First-principles data

compound & space group & system & theory & remark & result & expt. \\
\hline
AgAlSSe & Cc & (010) surface, 8.2 Å film & PBEsol & - & ionization potential 5.77 eV & - \\
HfSSe & #156 & two-dimensional crystal, 1 layer thick & HSE06 & doubtful & ionization potential 6.27 eV & - \\
GaAlAsP & #24 & - & LDA & doubtful: it includes the strain energy of another functional's geometry & energy of mixing from GaAlAs2 and GaAlP2 in the P-4m2 structure 2.880 meV/atom & - \\
Zr₂Ag & #139 & (001) slab, 17.9 Å thick layer & r²SCAN & - & density of states within about 0.2 eV of the Fermi level 0.988 states/eV per atom & - \\
PtS₂ & #164 & two-dimensional crystal, 1 layer thick & LDA & - & calculated smallest direct gap 1.839 eV & - \\
NbMoSe3Te & P3m1 & - & LAK & doubtful: the average over energy may be far from the value at the Fermi level itself, and can even change the other way & density of states within about 0.4 eV of the Fermi level 0.394 states/eV per atom & - \\
GaAl₄P₄As & #8 & (010) slab, 5.9 Å thick layer & PBE & - & calculated band gap 0.44 eV & - \\
Rh2Al5 & P63/mmc & Ir substituting for Rh (9-fold site), 1 in 8 & PBEsol & - & lattice constant a 7.895 Å; lattice constant c 7.830 Å; mean distance from the doped site to its 9 nearest neighbours 2.527 Å; change in volume per atom 0.410 % & - \\
orthorhombic GeS & #62 & two-dimensional crystal, 3-layer-thick film & PBE0@PBE & - & electron affinity 2.98 eV & GeS (Pnma): electron affinity 4.11 eV (photoemission ionisation energy minus band gap) \\
LaCuOSe & #129 & Pb incorporated on the La sublattice, on 1 of 8 sublattice sites & PBEsol & - & substitution energy 5.62 eV & - \\
ordered W₀.₅Mo₀.₅O₃ & #6 & two-dimensional crystal, 1 layer thick & vdW-DF-C09 & doubtful & electron affinity 7.56 eV & - \\
Cd₃SeTe₂ & #156 & neutral Cd vacancy (next to 3 Se and 1 Te), supercell of 24 atoms & r2SCAN+rVV10 & doubtful: the moment doesn't fit the electron count, so bands are partly filled on this k-mesh & net spin moment of the cell 0.968 μB; largest spin moment on one atom 0.104 μB & - \\
ReW3S6Se2 & P3m1 & - & LAK & - & calculated band gap 0.00 eV & - \\
WGeSi & Cmmm & (010) surface, 12.0 Å film & revPBE & doubtful: it includes the strain energy of another functional's geometry & surface energy 1.56 J/m² & - \\
MnFeNi₂Pt₄ & #139 & - & r²SCAN & - & net magnetic moment 1.32 μB per atom & - \\
Pb₃S₂Se & #139 & - & PET-OMAD-S (machine-learned potential) & - & bulk modulus 51 GPa & - \\
MoCoSi & #216 & - & PBE & doubtful & density of states within about 0.4 eV of the Fermi level 1.035 states/eV per atom; spin polarisation near the Fermi level 35.02 % & - \\
SnPtSe4 & P-3m1 & Ga substituting for Sn, 1 in 4 & vdW-DF-C09 & doubtful: it includes the strain energy of another functional's geometry & substitution energy -0.18 eV & - \\
InGa₂PAs₂ & #8 & - & PBEsol & - & hole mass (harmonic mean over directions) 0.083 m_e & - \\
Ti2NCl & P-3m1 & - & PBEsol & - & calculated band gap 0.00 eV & - \\
HfZrO4 & Pmmn & (010) surface, 7.1 Å film & PBE0@PBE & - & ionization potential 7.39 eV & - \\
Li₂SnN₂ & #164 & (101̄1) slab, 7.6 Å thick layer & PBE0@PBE & - & electron affinity 2.24 eV & - \\
ordered Ga₀.₄Al₀.₆As & #1 & neutral Al vacancy (site 3 of 3), relative to the pure elements, supercell of 30 atoms & PBE & doubtful: it includes the strain energy of another functional's geometry & formation energy 3.53 eV & - \\
Al5P3As2 & R3m & - & PBE & - & bulk modulus 76 GPa & - \\
TlVC₂ & #160 & (112̄0) slab, 7.0 Å thick layer & PBE & - & calculated band gap 0.24 eV & - \\
MnFeCo & #107 & - & PBEsol & doubtful & density of states within about 0.4 eV of the Fermi level 1.441 states/eV per atom; spin polarisation near the Fermi level -13.73 %; largest spin moment on one atom 1.351 μB & - \\
ordered MgS₀.₅Se₀.₅ & #166 & (112̄0) slab, 7.5 Å thick layer & PBEsol & - & electron affinity 3.66 eV & - \\
Hf₂ZrNi₃Al₃ & #38 & - & PBE & doubtful: it includes the strain energy of another functional's geometry & energy of mixing from ZrNiAl and HfNiAl in the P-62m structure 0.350 meV/atom & - \\
ZrTiNb2N4 & C2/m & (010) surface, 7.8 Å film & PBE & - & work function 3.36 eV & - \\
L12 VPt₃ & - & - & PBEsol & - & lattice constant a 3.865 Å & a = 3.879 Å (diffraction) \\
ordered Ge₀.₅Si₀.₅O₂ & #113 & (100) slab, 4.3 Å thick layer & PBE0@PBE & - & calculated smallest direct gap 5.827 eV & - \\
In₂Al₃PAs₄ & #44 & (010) slab, 6.2 Å thick layer & PBE & - & electron affinity 4.85 eV & - \\